First-principles data

GaAl6NP6 [Cm], C substituting for P (site 5 of 6), 1 in 18 by HSE06 hybrid DFT => calculated widest gap near the Fermi level 1.496 eV, calculated gap between filled and empty levels 0.000 eV
Ta4V3 [P6/mmm, hexagonal], neutral Ta on the vanadium site (Ta_V), 28-atom supercell, V-rich conditions by HSE06 hybrid DFT (remark: doubtful: it includes the strain energy of another functional's geometry) => formation energy 0.51 eV
AsSc4Te3 [Cmmm, orthorhombic] by r2SCAN meta-GGA => lattice constant a 8.261 Å, lattice constant b 11.60 Å, lattice constant c 4.058 Å
ordered Cd0.875Zn0.125S0.625Se0.375 [P3m1, trigonal], P incorporated on the Se sublattice (PSe) (site 1 of 3), 1/9 substitution by PET-OMAD-S (machine-learned potential) => substitution energy 1.74 eV
AgCu2Ni2 [Fmm2, orthorhombic] by DFT (PBEsol) => density of states within about 0.4 eV of the Fermi level 0.879 states/eV per atom, spin polarisation near the Fermi level -40.27 %, largest spin moment on one atom 0.485 μB
OSSi2Sr6 [C2/m, monoclinic] by DFT (PBEsol) => formation energy -1.16 eV/atom
Al4As6BIn [P3m1, trigonal], Ti incorporated on the In sublattice (TiIn), 1/4 substitution by PBE0-1/3 (remark: doubtful: the k-mesh, or the interpolation on it, may be too coarse) => net spin moment of the cell 0.500 μB, largest spin moment on one atom 0.542 μB
PdTe5 [P2/m, monoclinic], (100) surface, 10.2 Å thick by r2SCAN meta-GGA => work function 4.85 eV
Al5GaP6 [R3, rhombohedral], neutral vacancy on the Al sublattice (VAl) (site 2 of 3), 48-atom cell, chemical potentials of the pure elements by r2SCAN meta-GGA => formation energy 5.39 eV
O2SnSr [Pmmn, orthorhombic] by r2SCAN0 => calculated band gap 2.75 eV
YIn3 [C2/m], neutral In-on-Y antisite (site 2 of 2), 36-atom cell, In-rich by HSE06 hybrid DFT (remark: doubtful: it includes the strain energy of another functional's geometry) => formation energy 0.57 eV
ordered Li2S0.5Se0.5 [P4/mmm, tetragonal], neutral Se self-interstitial (Se_i), 48-atom cell, chemical potentials of the pure elements by MACE-MPA-0 (machine-learned potential) => formation energy 1.60 eV
As2K2OSc2 [I4/mmm, tetragonal], neutral vacancy on the As sublattice (VAs), 35-atom cell, chemical potentials of the pure elements by HSE06 hybrid DFT (remark: doubtful: it includes the strain energy of another functional's geometry) => formation energy 3.35 eV
cubic perovskite barium zirconium oxide by HSE06 hybrid DFT => calculated band gap 4.73 eV [measured: band gap = 4.8 eV (cubic perovskite, powder, UV-visible spectroscopy)]
FeSi-type cobalt monosilicide by PBEsol+DMFT => largest lasting moment of a d shell in the paramagnet 0.054 μB, largest instantaneous moment of a d shell 1.272 μB
AsScSr [P4/nmm, tetragonal], neutral Sc on the As site (ScAs), 48-atom simulation cell by r2SCAN meta-GGA => mean outward shift of the defect site's first shell of neighbours -0.042 Å, largest shift of a host atom 0.345 Å